Simulation summary

lead fluoride PbF2 [P4_12_12, no. 92]
functional: r2SCAN+D3(BJ)
remark: doubtful: it includes the strain energy of another functional's geometry
formation energy from the elements: -2.60 eV atom⁻¹
observed: PbF2 (Pnma): formation enthalpy -677 kJ/mol, or -2.339 eV/atom (298.15 K, handbook compilation of thermochemical data)

niobium molybdenum rhenium sulfide NbMo2ReS8 [Pm, no. 6], 2D sheet, number of layers: 1
functional: rev-vdW-DF2
remark: doubtful: it includes the strain energy of another functional's geometry
formation energy from the elements: -1.00 eV atom⁻¹

Ge3Si3N8 [Cc]
functional: DFT (LDA)
remark: doubtful: it includes the strain energy of another functional's geometry
formation energy from the elements: -0.95 eV atom⁻¹

Ti3HfCN3 [R3m]
functional: PET-OMat-S (machine-learned potential)
formation energy from the elements: -1.56 eV atom⁻¹

HP3-SiS2
functional: DFT (PBE)
remark: doubtful: it includes the strain energy of another functional's geometry
formation energy from the elements: -0.63 eV atom⁻¹
observed: SiS2 (Ibam): formation enthalpy -250 kJ/mol (298 K, thermochemical tables)

titanium selenide TiSe [Pnma, no. 62]
functional: PET-MAD-S 1.6 (machine-learned potential)
formation energy from the elements: -1.27 eV atom⁻¹
observed: TiSe (phase not stated): formation enthalpy -222 kJ/mol, or -1.15 eV/atom (298.15 K, provisional value, uncertainty 42 kJ/mol, phase homogeneity range uncertain, calorimetry)

hafnium zirconium tin oxide Hf2ZrSnO8 [Pm, no. 6]
functional: LAK
remark: doubtful: it includes the strain energy of another functional's geometry
formation energy from the elements: -3.36 eV atom⁻¹

Ni2GeSi [P21/m]
functional: DFT (PBE)
formation energy from the elements: -0.39 eV atom⁻¹

Cd3Zn2S3Se2 [R3m]
functional: r2SCAN+D3(BJ)
remark: doubtful: it includes the strain energy of another functional's geometry
formation energy from the elements: -0.82 eV atom⁻¹

Ta2Se8I [I422]
functional: DFT (PBEsol)
formation energy from the elements: -0.56 eV atom⁻¹

Ni6Al5In4 [R3]
functional: PET-OMat-S (machine-learned potential)
formation energy from the elements: -0.37 eV atom⁻¹

ruthenium manganese oxide RuMnO4 [Cmmm, no. 65]
functional: optB86b-vdW
remark: doubtful: it includes the strain energy of another functional's geometry
formation energy from the elements: -1.55 eV atom⁻¹

PtSeTe [P3m1]
functional: PET-OMAD-S (machine-learned potential)
remark: doubtful: it includes the strain energy of another functional's geometry
formation energy from the elements: -0.38 eV atom⁻¹

ordered NaCl0.6Br0.4 [C2/m, no. 12]
functional: BLYP
remark: doubtful: it includes the strain energy of another functional's geometry
formation energy from the elements: -1.93 eV atom⁻¹

tantalum niobium oxide TaNbO5 [P-1, no. 2]
functional: MACE-MPA-0 (machine-learned potential)
formation energy from the elements: -2.87 eV atom⁻¹

InAlO3 [Imma]
functional: SevenNet-0 (machine-learned potential)
formation energy from the elements: -2.22 eV atom⁻¹

TaReS2Te2 [Imm2, no. 44]
functional: DFT (PBE)
remark: doubtful: it includes the strain energy of another functional's geometry
formation energy from the elements: -0.55 eV atom⁻¹

zirconium tin platinum selenide ZrSn2PtSe8 [P2/m, no. 10], 2D sheet, number of layers: 1
functional: DFT (PBEsol)
remark: doubtful: it includes the strain energy of another functional's geometry
formation energy from the elements: -0.54 eV atom⁻¹

ordered Cd0.375Zn0.625S [Pm, no. 6]
functional: DFT (PBE)
remark: doubtful: it includes the strain energy of another functional's geometry
formation energy from the elements: -0.71 eV atom⁻¹

Sb2S3, sheet
functional: MACE-MPA-0 (machine-learned potential)
formation energy from the elements: -0.24 eV atom⁻¹

CuScW2O8 [C2/c]
functional: DFT (PBE)
remark: doubtful: it includes the strain energy of another functional's geometry
formation energy from the elements: -2.21 eV atom⁻¹

Ga2Al4P2SbAs3 [P1, no. 1]
functional: DFT (PBEsol)
formation energy from the elements: -0.37 eV atom⁻¹

wurtzite CdS [P6_3mc, no. 186]
functional: DFT (PBEsol)
formation energy from the elements: -0.62 eV atom⁻¹
observed: formation enthalpy -162 kJ/mol (α (hexagonal), 298 K)

Ni3Ga4 [C2/m]
functional: MACE-MPA-0 (machine-learned potential)
formation energy from the elements: -0.29 eV atom⁻¹

barium tin lead oxide Ba4SnPbO8 [Cmmm, no. 65]
functional: DFT (r2SCAN)
formation energy from the elements: -2.46 eV atom⁻¹

Ge2Sc2S5 [P-3m1, no. 164]
functional: LAK
remark: doubtful: it includes the strain energy of another functional's geometry
formation energy from the elements: -1.19 eV atom⁻¹

molybdenum oxide MoO3 [P4/nmm, no. 129]
functional: DFT (PBEsol)
formation energy from the elements: -1.98 eV atom⁻¹
observed: MoO3 (Pnma): formation enthalpy -745.3 kJ/mol (298 K, Kubaschewski thermochemical tables)

Al4SbAs3 [P-43m]
functional: MACE-MPA-0 (machine-learned potential)
formation energy from the elements: -0.38 eV atom⁻¹

SnP [I4mm]
functional: RPBE
formation energy from the elements: 0.02 eV atom⁻¹

WReMoS3Se3, 2D sheet
functional: DFT (PBEsol)
formation energy from the elements: -0.61 eV atom⁻¹

ZnHg8S3Te6 [P31m, no. 157]
functional: PET-OMat-S (machine-learned potential)
formation energy from the elements: -0.16 eV atom⁻¹

MoReS2Te2 [Cm]
functional: PBE+D3(BJ)
formation energy from the elements: -0.40 eV atom⁻¹